First-principles data

Calculations on an O atom (bonded to 4 In; 2.90 Å from the defect) at an O vacancy (charge 0; the missing O was bonded to 2 In and 1 Ga; nearest metals In at 1.6 Å, In at 1.8 Å, In at 2.7 Å, Ga at 2.8 Å and Ga at 3.4 Å) in amorphous In-Ga-Zn-O (In:Ga:Zn = 2:1:1) with r²SCAN (remark: not checked against measurements; a learned potential made the glass; with the core hole its sign may differ) yield an initial-state O 1s core-level binding energy shift relative to the O average in the defect-free film of 0.16 eV and a defect-induced initial-state shift in the O 1s binding energy of the same atom of -0.13 eV. When TiBr3 (R-3) is measured, the volume is 28.21 Å³/atom (diffraction). With rev-vdW-DF2, we obtain for TiBr3 [R-3] (remark: has imaginary modes; open d shells are described poorly without a U) a volume of 27.2 Å^3/atom. With LAK on r2SCAN geometries, we obtain for Ge (Fd-3m) with B on 1.85% of the Ge sites (8.1×10²⁰ cm⁻³) (periodic array of neutral dopants, at the undoped r2SCAN lattice, no spin-orbit coupling, conduction band edge taken at L) (remark: not checked against measurements) an energy difference between the valence band edge and the Fermi level (E_v − E_F) of 0.351 eV and a depth of E_F below the CB edge of 1.067 eV. With r2SCAN+rVV10, we obtain for a loss peak (mostly the Si-H stretch of SiH bonded to three Si) in the infrared difference spectrum (after less before, reacting groups only, field normal to the surface, 20 cm-1 line width) of the step Si2H6(g) → SiH3* + SiH3* (at two bonded surface atoms (bare Ge and bare Ge)) on otherwise hydrogen-covered silicon (110) face (1.3 nm² cell) (remark: the product may have lower forms) a harmonic wavenumber of 2140 cm^-1.